DFT results

Pb3LaTa3O12 (space group R3m), uniaxially strained by +2% along [0001] by DFT (PBEsol) => mean transverse strain -0.494 %
cubic diamond (C) by GW (G0W0@PBE) => calculated band gap 5.48 eV [observed: band gap = 5.45 eV (diamond, 298 K)]
Al4C2Ge (space group R3m), at p = 6 GPa by DFT (PBE) => density 3.511 g/cm³, mean distance to the nearest neighbour 2.101 Å, change in volume -5.924 %
anatase-type SnO2 (space group I41/amd), uniaxially strained by -3% along [110] by DFT (PBEsol) => mean transverse strain 1.224 %
H2TiTeO6 (space group R-3), on the lattice of H2HfTeO6 by DFT (PBE) => calculated band gap 1.41 eV
InGa3P3Sb (space group Pmm2), +1.2% uniaxial strain along [100] by GFN1-xTB (tight binding) => volume 24.4 Å³ per atom
MgWO4 (space group I41/amd) by PET-MAD-S 1.6 (machine-learned potential) (remark: without LO-TO splitting) => top optical phonon 982 cm⁻¹ [observed: MgWO4 (wolframite, P2/c): highest zone-centre phonon = 916.8 cm⁻¹ (single crystal, Raman scattering)]
SnSSe (space group P2/m) by B3PW91 => calculated smallest direct gap 2.046 eV
ScAuGa (space group P63mc), -1.6% biaxial strain parallel to (0001) by AM05 => calculated band gap 0.00 eV
ZrTiO4 (space group I-4m2), uniaxially strained by +0.5% along [110] by rigid-ion Morse (force field) => volume 12.9 Å³ per atom
HfZrTi2O8 (space group C2/m) by r2SCAN+D3(BJ) (remark: doubtful: it includes the strain energy of another functional's geometry) => energy of formation -3.41 eV per atom
Hg4SeTe3 (space group R3m), +1% uniaxial strain along [0001], other dimensions held by AM05 => calculated band gap 0.00 eV
MoAl2 (space group I41/amd), at 4 GPa by WC => density of states within about 0.4 eV of the Fermi level 0.769 states/eV per atom
TiSnS4, 2D form, -3% in-plane biaxial strain by MACE-MPA-0 (machine-learned potential) (remark: without LO-TO splitting) => top optical phonon 316 cm⁻¹
wurtzite AlN (space group P63mc) by DFT (PBEsol) => calculated smallest direct gap 4.080 eV [observed: band gap = 6.2 eV (wurtzite, 300 K, direct)]
TiSSe (space group R3m) by PBE+D3(BJ) (remark: doubtful) => density of states within about 0.2 eV of the Fermi level 0.250 states/eV per atom
NaLa2FeO6 (space group R-3), +2% biaxial strain parallel to (11-20) by DFT (PBEsol) => net moment 0.30 μB per atom
inverse Heusler Mn2CoAl, +2.4% biaxial strain parallel to (001) by MACE-MPA-0 (machine-learned potential) => energy relative to the unstrained cell 7.104 meV/atom, mean in-plane stress, positive in tension 4.031 GPa
TiVO4 (space group I-4m2) by PET-OMat-S (machine-learned potential) => elastic constant C11 107.6 GPa, elastic constant C12 332.2 GPa, elastic constant C13 127.2 GPa, elastic constant C33 188.5 GPa, elastic constant C44 42.78 GPa
PtCu2 (space group P-3m1), +0.5% biaxial strain in the (0001) plane by DFT (PBE) => lowest optical phonon at the zone centre (negative if imaginary) 78.02 cm⁻¹
Al2PAs (space group P-4m2) by r2SCAN meta-GGA => energy relative to the P3m1 structure -1.68 meV/atom
Ba2AlNbO6 (space group Fm-3m) by HSEsol => calculated smallest direct gap 4.509 eV
PbSiBi2 (space group P3m1) by DFT (PBE) => density of states within about 0.2 eV of the Fermi level 0.278 states/eV per atom, mean Fermi velocity 6.548 10⁵ m/s
HfZr3S8, 2D form by DFT (PBE) => hole mass (harmonic mean over directions) 0.263 m_e
Nb4CP3 (space group Pmmm), at p = 20 GPa by DFT (PBEsol) => volume 13.5 Å³ per atom
zinc-blende GaN by DFT (PBEsol) => shear modulus (Hill average) 105.4 GPa, Young's modulus (Hill average) 266.7 GPa, elastic constant C11 270.8 GPa, elastic constant C12 148.6 GPa, elastic constant C44 151.8 GPa [observed: C11 = 285 GPa (4.7 K, picosecond acoustics); GaN (F-43m): Young's modulus = 293 GPa (film, Berkovich nanoindentation), C12 = 149 GPa (film, 515 nm, 295 K, surface Brillouin scattering), C44 = 157.7 GPa (film, 515 nm, 295 K, surface Brillouin scattering); GaN (hexagonal, P63mc): shear modulus = 121 GPa (Voigt average of measured single-crystal stiffnesses)]
Ti2Nb2VN5 (space group I4mm), +2% biaxial strain parallel to (100) by PET-OMat-S (machine-learned potential) => volume 10.4 Å³ per atom
K3As (space group Fm-3m), +2% biaxial strain in the (110) plane by DFT-LDA => volume 30.9 Å³ per atom [observed: unstrained K3As (P63/mmc): volume = 36.99 Å³/atom (diffraction)]
Y2ScAlO6 (space group P-6m2), at p = 9 GPa by DFT (PBEsol) => hole mass (harmonic mean over directions) 1.351 m_e
TiNiSi-type MnNiGe by DFT (PBE) => energy of formation -0.24 eV per atom
CdMnTi2O6 (space group R3) by PBE+rVV10L+U => largest spin moment on one atom 4.587 μB
NiAs-type MoN (space group P63/mmc) by PET-OMAD-S (machine-learned potential) => volume 9.8 Å³ per atom [observed: MoN (P63mc): volume = 10.01 Å³/atom (diffraction)]